Simulation summary

Formula  Symmetry  Case  Functional  Remark  Result  observed
rock salt hafnium(IV) carbide  -  -  PBEsol  without LO-TO splitting  highest zone-center phonon 451 cm-1  -
ordered MnCo2Si0.5Ge0.5  No. 123  -  HSE06  -  transverse speed of sound in a polycrystal 3.545 km/s; elastic Debye temperature 522.0 K  -
AlNi2Cu5  C2/m  at 10 GPa  PET-OMAD-S (machine-learned potential)  -  volume 10.7 Å³/atom  -
Ge3SeTe2  Pmmn  +2% biaxial strain in the (100) plane  PBEsol  -  volume 25.2 Å³/atom  -
SbTeSe4  C2/c  -  PET-OMAD-S (machine-learned potential)  doubtful: it includes the strain energy of another functional's geometry  formation energy -0.08 eV/atom  -
AlGaNb2O8  Cm  +1% uniaxial strain along [001]  r²SCAN  -  lattice constant a 12.29 Å; lattice constant b 3.777 Å; lattice constant c 6.622 Å; density 4.667 g/cm³; mean distance to the nearest neighbour 1.875 Å; shortest distance from O to its first shell of neighbours 1.796 Å  -
lithium hexafluorostannate (Li2SnF6)  No. 146  using the Li2PbF6 cell parameters  PBEsol  -  shear modulus (Hill average) 17.35 GPa; Young's modulus (Hill average) 42.91 GPa; elastic constant C11 62.00 GPa; elastic constant C12 18.99 GPa; elastic constant C13 10.10 GPa  -
Sr2RhCdN  P4/mmm  -  revTPSS  -  density of states within about 0.2 eV of the Fermi level 0.404 states/eV per atom  -
sodium monouranate (Na2UO4)  No. 139  -  LDA+U+SOC  -  volume 15.1 Å³/atom  Na2UO4 (Pccn): volume 14.49 Å³/atom (diffraction)
Mn3Co3Ni2  No. 71  biaxially strained by +3% in the (100) plane, cell otherwise fixed  HSE06  -  computed band gap 0.00 eV  -
β-quartz silicon(IV) oxide  -  -  PBEsol  -  volume 13.8 Å³/atom  volume 13.23 Å³/atom (diffraction)
Ga6AsSb5  No. 25  -  SCAN  doubtful: it includes the strain energy of another functional's geometry  formation energy -0.18 eV/atom  -